Calculated properties

crystal  space group  experiment  theory  remark  E_f [eV atom⁻¹]
Li2TaNbO6  R3  -  r2SCAN meta-GGA  doubtful: it includes the strain energy of another functional's geometry  -2.8
CoNi₂RhAl₄  Pmmm, #47  -  DFT (PBE)  -  -0.7
AgCrS₂  C2/m, #12  -  DFT (PBEsol)  -  -0.5
Zr₂InSi  P6₃/mmc, #194  -  r2SCAN meta-GGA  -  -0.5
WTaRh₃Al₇  P312, #149  -  r2SCAN meta-GGA  -  -0.4
gamma-GaSe  -  GaSe (P-6m2): formation enthalpy = -0.824 eV/atom (298 K)  r2SCAN meta-GGA  doubtful: it includes the strain energy of another functional's geometry  -0.7
ZnIn₄SnN₆  Cm, #8  -  SevenNet-0 (machine-learned potential)  -  0.0
MnCo₂Ni  P4mm, #99  -  DFT (PBE)  -  0.1
K₂CdZnP₂  P6̄m2, #187  -  PET-MAD-S 1.6 (machine-learned potential)  -  -0.5
TaMoN2  P-3m1  -  RPBE  doubtful: it includes the strain energy of another functional's geometry  -0.5
MgZnAl₄S₈  F4̄3m, #216  -  MACE-MPA-0 (machine-learned potential)  -  -1.1
β-Sn3N4  P63/m  -  DFT (PBE)  doubtful: it includes the strain energy of another functional's geometry  0.4
EuSrNb₂O₇  Cmc2₁, #36  -  PBE+U  -  -3.3
Ga₃Ge₂  R3̄m, #166  -  rev-vdW-DF2  doubtful: it includes the strain energy of another functional's geometry  0.1
Li3In  I4/mmm  -  r2SCAN meta-GGA  -  -0.3
PtCoGeSi  P4mm, #99  -  PET-OMat-S (machine-learned potential)  -  -0.3